* rock salt sodium bromide (110) surface [Fm-3m], 4.2 Å film: GGA-PBEsol E_vac − E_CBM 2.3 eV [observed: NaBr (Fm-3m): electron affinity 0.4 eV (experimental parameter quoted from the review by Poole et al.)]
* indium monotelluride [P6_3/mmc], 2D form, 2 layers: DFT-LDA E_vac − E_CBM 4.4 eV
* ordered Ca2Si0.5Ge0.5 (101) surface [P4/mmm], 16.4 Å film: RPBE E_vac − E_CBM 2.1 eV
* Ge3SSeTe [Cm], (010) surface, 4.0 Å film: GGA-PBE E_vac − E_CBM 3.9 eV
* WMo2S6 [Cm], 2D form, 4 layers: PBE+D3(BJ) (remark: doubtful) E_vac − E_CBM 4.1 eV
* ordered Cs0.5Rb0.5LuSe2 (010) surface [C2/m], 6.3 Å film: GGA-PBE E_vac − E_CBM 2.4 eV
* ordered HfS0.75Te0.25Se, 2D form: HSE E_vac − E_CBM 4.8 eV
* 1T-hafnium diselenide, 2D form, 3 layers: PBE0@PBE E_vac − E_CBM 4.4 eV
* B2NP (11-20) surface [R3m], 8.7 Å film: vdW-DF-cx E_vac − E_CBM 4.7 eV
* ordered Si0.5Sn0.5 (100) surface [Pmm2], 14.9 Å film, hydrogen-capped: GGA-PBE E_vac − E_CBM 3.8 eV
* Pb3SSeTe [P3m1], (11-20) surface, 8.6 Å film: GGA-PBEsol E_vac − E_CBM 3.6 eV
* ε-indium monoselenide, 2D form, 3 layers: vdW-DF2 E_vac − E_CBM 4.9 eV [observed: InSe (layered, R3m): electron affinity 4.45 eV (few layers)]
* ordered In0.5Ga0.5S0.5Se0.5 [R3m], 2D form, 1 layer: PBE+D3 E_vac − E_CBM 4.4 eV
* GaAl2Sb3 (11-20) surface [P3m1], 6.6 Å film: DFT-LDA E_vac − E_CBM 4.8 eV
* ordered GaSe0.5S0.5 [P6_3mc], 2D form, 1 layer: r2SCAN+D3(BJ) (remark: doubtful) E_vac − E_CBM 3.5 eV
* LaLuO3 [P3m1], (11-20) surface, 5.6 Å film: GGA-PBE E_vac − E_CBM 1.5 eV
* ordered InTe0.5Se0.5 [Cm], 2D form, 2 layers: PBE+D3(BJ) (remark: doubtful) E_vac − E_CBM 4.3 eV
* InGa2Se3 [Cm], 2D form, 2 layers: HSE06@PBE (remark: doubtful) E_vac − E_CBM 3.9 eV
* 4H-zinc sulfide (10-10) surface [P6_3mc], 16.7 Å film: HSEsol E_vac − E_CBM 3.7 eV [observed: ZnS (phase not stated): electron affinity 3.9 eV (300 K)]
* SnSSe [P2/m], sheet, 2 layers: DFT-LDA E_vac − E_CBM 5.7 eV
* rock salt lead selenide (001) surface, 9.2 Å film: HSE06@PBE E_vac − E_CBM 3.6 eV [observed: PbSe (Fm-3m): electron affinity 4.2 eV]
* Ag2GeS3 [Cmc21], (010) surface, 7.0 Å film: HSE06@PBE E_vac − E_CBM 4.2 eV
* GaVC2 (11-20) surface [P6_3mc], 6.6 Å film: WC E_vac − E_CBM 3.9 eV
* InSbSe3 [R3m], 2D form, 2 layers: HSE (remark: doubtful) E_vac − E_CBM 5.5 eV